{"formula": "cubic zinc sulfide", "case": "(110) face, d_slab = 15.4 Å", "xc": "r2SCAN", "ionization potential (IP) [eV]": 6.32, "experiment": "ionisation energy = 7.5 eV ((110) face, photoemission)"}
{"formula": "Bi2OSe2", "case": "2D form", "xc": "HSE06@PBE", "electron affinity [eV]": 4.08}
{"formula": "NaLi7O4", "sg": "P-43m", "xc": "PBE", "low-frequency dielectric constant": 9.4}
{"formula": "ordered W0.5Mo0.5Te2", "sg": "No. 187", "case": "neutral point defect V_W, 24 atoms per supercell, pure elements as reference", "xc": "LDA", "remark": "doubtful: it includes the strain energy of another functional's geometry", "formation enthalpy [eV]": 2.71}
{"formula": "ordered MgTe0.25Se0.75", "sg": "No. 215", "case": "point defect Cl_Se, 1 in every 12 substituted", "xc": "PBEsol", "substitution energy E_sub [eV]": 0.87}
{"formula": "VScSi4", "sg": "No. 22", "case": "(110) face, d_slab = 6.2 Å", "xc": "r2SCAN", "workfunction [eV]": 3.90}
{"formula": "Bi2In2Ni3", "sg": "No. 12", "case": "(001) face, d_slab = 10.5 Å", "xc": "PBE", "average distance from each atom to its closest neighbor [angstrom]": 2.615, "film thickness t from the outermost nuclear positions [angstrom]": 8.220, "shortest nearest-neighbor distance [angstrom]": 2.590}
{"formula": "BiGaNi2", "sg": "No. 26", "xc": "PBEsol", "formation energy [eV per atom]": -0.11}
{"formula": "α-cristobalite SiO2", "sg": "P41212", "case": "(100) surface, 10.1 Å film", "xc": "HSE06", "ionization potential (IP) [eV]": 8.16, "experiment": "SiO2 (amorphous): ionisation energy = 9.4 eV"}
{"formula": "Ta2O5", "sg": "Pmmn", "case": "(010) surface, 6.6 Å film", "xc": "PBE", "calculated direct band gap [eV]": 2.914, "experiment": "bulk Ta2O5 (Amm2): band gap = 4.0 eV (powder, diffuse reflectance)"}
{"formula": "FeB-type NiY", "case": "(001) face, d_slab = 11.0 Å", "xc": "PBEsol", "workfunction [eV]": 3.19}
{"formula": "SnHfSe4", "sg": "No. 10", "case": "2D form, number of layers: 2", "xc": "LDA", "electronic DOS in a window of about ±0.2 eV centered on the Fermi energy [states/eV per atom]": 0.277}
{"formula": "SnBa2", "sg": "No. 62", "case": "point defect In_Sn, 1 in every 8 substituted", "xc": "PBEsol", "calculated energy gap between occupied and unoccupied states [eV]": 0.000}
{"formula": "indium bismuthide (InBi)", "case": "(100)-oriented slab, roughly 7 Å in thickness, outermost Bi sites occupied by P", "xc": "PBEsol", "ionization potential (IP) [eV]": 4.46}
{"formula": "tetragonal molybdenum dioxide", "case": "(100) face, d_slab = 11.7 Å", "xc": "PBE", "average distance from each atom to its closest neighbor [angstrom]": 1.977, "film thickness t from the outermost nuclear positions [angstrom]": 11.36, "shortest nearest-neighbor distance [angstrom]": 1.920}
{"formula": "Al3PAs2", "sg": "No. 9", "case": "(010) face, d_slab = 11.9 Å", "xc": "SCAN", "ionization potential (IP) [eV]": 5.71}
{"formula": "Al2SrSi2", "sg": "No. 164", "case": "(11-20) face, d_slab = 12.5 Å", "xc": "r2SCAN", "remark": "doubtful: it includes the strain energy of another functional's geometry", "specific surface energy [J m⁻²]": 0.84}
{"formula": "ordered Sn0.25Si0.75", "sg": "No. 122", "xc": "r2SCAN", "remark": "doubtful: it includes the strain energy of another functional's geometry", "formation energy [eV per atom]": 0.47}
{"formula": "Sn2Cr", "case": "(0001)-oriented slab, ca. 7 Å thick", "xc": "PBE", "workfunction [eV]": 4.05}
{"formula": "TaTiC2", "sg": "No. 123", "case": "(110) face, d_slab = 11.0 Å", "xc": "PBE", "workfunction [eV]": 3.68}
{"formula": "ordered Sn0.5Si0.5O2", "sg": "No. 65", "case": "neutral point defect Sn_Si, 24-atom supercell", "xc": "PBE0", "calculated widest band gap in the vicinity of the Fermi level [eV]": 4.602, "calculated energy gap between occupied and unoccupied states [eV]": 4.602}
{"formula": "Sn5Si3", "sg": "P-43m", "xc": "PBEsol", "cell volume per atom [Å³ per atom]": 28.8}
{"formula": "Sc3BiSe2Te3S", "case": "neutral point defect V_Se (next to 2 Bi and 4 Sc) in a sheet, 20-atom supercell", "xc": "PBE", "remark": "doubtful", "ionization potential (IP) [eV]": 4.90}
{"formula": "hafnium oxide (HfO2)", "sg": "No. 61", "case": "point defect F_O (4-fold site), 1 in every 32 substituted", "xc": "PBEsol", "calculated widest band gap in the vicinity of the Fermi level [eV]": 3.931, "calculated energy gap between occupied and unoccupied states [eV]": 0.000, "experiment": "HfO2 (phase not stated): band gap = 5.6 eV (approximate, gate dielectric)"}
{"formula": "AlAuLi2As2", "sg": "No. 160", "case": "neutral point defect Au_Al, 24 atoms per supercell, pure elements as reference", "xc": "r2SCAN", "remark": "doubtful: it includes the strain energy of another functional's geometry", "formation enthalpy [eV]": 0.38}
{"formula": "gallium oxide (Ga2O3)", "case": "(100)-oriented slab, ca. 12 Å thick", "xc": "PBEsol+D3(BJ)", "electron affinity [eV]": 4.89}
{"formula": "CuPt-ordered In0.5Ga0.5Sb", "xc": "PBE", "cell volume per atom [Å³ per atom]": 33.8}
{"formula": "Li10PNCl4", "sg": "No. 6", "xc": "PBE", "average bond length from N to its 8 closest atoms [angstrom]": 2.152, "average bond length from P to its 8 closest atoms [angstrom]": 2.425}
{"formula": "Mg2GeSiN4", "sg": "P21", "case": "B substituting for Si, 1 in 4", "xc": "MACE-MPA-0 (machine-learned potential)", "substitution energy E_sub [eV]": 2.87}
{"formula": "antimony telluride (Sb2Te3)", "sg": "No. 166", "case": "2D form, 1L", "xc": "PBE+D3(BJ)", "cleaving energy [J m⁻²]": 0.49}
{"formula": "Ga2InSe2S", "case": "2D form", "xc": "PBEsol", "electron affinity [eV]": 4.00}
{"formula": "perovskite VRbF3", "case": "point defect W_V, 1 in every 8 substituted", "xc": "r2SCAN", "total spin magnetic moment of the cell [μ_B]": 0.926, "maximum local spin moment [μ_B]": 2.677}